Within MACE-MPA-0 (machine-learned potential), yttrium orthotantalate (YTaO4) in I-4m2, tetragonal is found to have an E_form of -3.37 eV atom⁻¹. When YTaO4 (M' monoclinic, P2/c) is measured, the formation enthalpy is -2067 kJ/mol (powder, 298 K, oxide melt solution calorimetry with literature oxide enthalpies).
Within LDA, Mo3Rh5 in Amm2 (remark: doubtful: it includes the strain energy of another functional's geometry) is found to have an E_form of -0.23 eV atom⁻¹.
NbVIr2 in P4/mmm, tetragonal was studied in PBEsol, where its E_form equals -0.53 eV atom⁻¹.
TlIn3F4 in I4mm was studied in RPA@r2SCAN, where its E_form equals -1.73 eV atom⁻¹.
Sr2SnF8 in C2/m, monoclinic was studied in MS-B86bl, where its E_form equals -3.16 eV atom⁻¹.
Within BEEF-vdW, TiWN in Imma, orthorhombic is found to have an E_form of -0.69 eV atom⁻¹.
Mg4Ga4P3N in I4mm, tetragonal was studied in BEEF-vdW, where its E_form equals -0.31 eV atom⁻¹.
CaTiCu2 in P4/mmm, tetragonal was studied in LDA, where its E_form equals -0.03 eV atom⁻¹.
Within BLYP, Hf2Zr2Al3 in P6/mmm, hexagonal is found to have an E_form of -0.39 eV atom⁻¹.
InZrPd2 in P4/mmm was studied in SevenNet-l3i5 (machine-learned potential), where its E_form equals -0.60 eV atom⁻¹.
ordered Hf0.25Zr0.5Ti0.25N in Pmmm, orthorhombic was studied in r2SCAN, where its E_form equals -1.95 eV atom⁻¹.
Within r2SCAN, TiOsTl2 in F-43m, cubic is found to have an E_form of 0.64 eV atom⁻¹.
Within LDA, V4WC4 in I4/m, tetragonal (remark: doubtful: it includes the strain energy of another functional's geometry) is found to have an E_form of -0.48 eV atom⁻¹.
Within vdW-DF-cx, TiRu in Pnma is found to have an E_form of -0.42 eV atom⁻¹. When TiRu (Pm-3m) is measured, the formation enthalpy is -0.798 eV per atom (by calorimetry).
Within WC, Sc3Rh2In3 in P-62m (remark: doubtful: it includes the strain energy of another functional's geometry) is found to have an E_form of -0.72 eV atom⁻¹.
MgSc2Ta in Cmmm, orthorhombic was studied in PBEsol, where its E_form equals 0.06 eV atom⁻¹.